First-principles data

compound & symmetry & system & theory & remark & V/N [Å^3/atom] & experiment \\
\hline
GaIn3N4 & P3m1 & - & GFN1-xTB (tight binding) & - & 16.1 & - \\
lithium hydrosulfide & Pcca & - & r2SCAN & - & 15.6 & LiHS (Ama2): volume 15.90 Å³/atom (diffraction) \\
Li2CuS2 & P-4m2 & P-4m2 configuration, 100% heteroatomic pairs & PBE & - & 17.7 & - \\
Cd2Zn2Se3Te & Cm & - & SevenNet-0 (machine-learned potential) & - & 28.1 & - \\
Ge2V2Te5 & P-3m1 & - & rev-vdW-DF2 & - & 25.8 & - \\
MoPt2Si3 & Pmc21 & biaxial ε_∥ = +2%, (001) plane & PET-OMAD-S (machine-learned potential) & - & 14.9 & unstrained MoPt2Si3 (Pmc21): volume 14.57 Å³/atom (293 K, diffraction) \\
MoAg & Cmmm & uniaxial strain ∥ [001]: +1% & LDA & - & 15.5 & - \\
GaB5N4P2 & Amm2 & at a pressure of 2 GPa & MACE-MPA-0+D3(BJ) (machine-learned potential) & doubtful: it relaxed to a cell whose proportions differ from the given one's by over 8% & 11.2 & - \\
Hf3NbC4 & Pm-3m & - & LDA & - & 11.6 & - \\
TaPtSe4 & P2/m & - & vdW-DF-cx & - & 22.3 & - \\
W2MoSnS8 & P-6m2 & - & PBE+D3(BJ) & - & 18.4 & - \\
Pt3P & I-4 & - & r2SCAN & - & 15.3 & - \\
Ga3AsSb2 & Imm2 & - & PBEsol & - & 26.6 & - \\
lead zirconate & Amm2 & - & PBE & - & 15.0 & volume 14.36 Å³/atom (diffraction) \\
silver nitrate & R3m & - & SevenNet-l3i5 (machine-learned potential) & - & 13.4 & AgNO3 (Pbca): volume 12.97 Å³/atom (diffraction) \\
C36 NbCo2 & - & uniaxial strain ∥ [1-100]: +2.4% & PBEsol & - & 12.3 & unstrained NbCo2 (Fd-3m): volume 12.95 Å³/atom (diffraction) \\
Mg3MnZn2O6 & P3m1 & P3m1 configuration, 12% heteroatomic pairs & rigid-ion Morse (force field) & - & 12.2 & - \\
Fe2HfO4 & Fd-3m & - & PET-OMat-S (machine-learned potential) & - & 12.4 & - \\
Zn2SSe & R-3m & - & vdW-DF-cx & - & 17.3 & - \\
4H-germanium & - & biaxial ε_∥ = +0.75%, (0001) plane & LDA & - & 22.1 & unstrained Ge (Fd-3m): volume 22.63 Å³/atom (diffraction) \\
YAu2 & I4/mmm & - & PBE & - & 21.2 & - \\
yttrium tantalate & P-4m2 & at a pressure of 2.5 GPa & LDA & - & 10.8 & YTaO4 (P2/c) at ambient pressure: volume 12.22 Å³/atom (diffraction) \\
YCd3 & Fm-3m & at a pressure of 3 GPa & r2SCAN+rVV10 & - & 21.4 & YCd3 (Fm-3m) at ambient pressure: volume 25.45 Å³/atom (diffraction) \\
NaNbF3 & Pm-3m & at a pressure of 12 GPa & PBEsol & - & 13.8 & - \\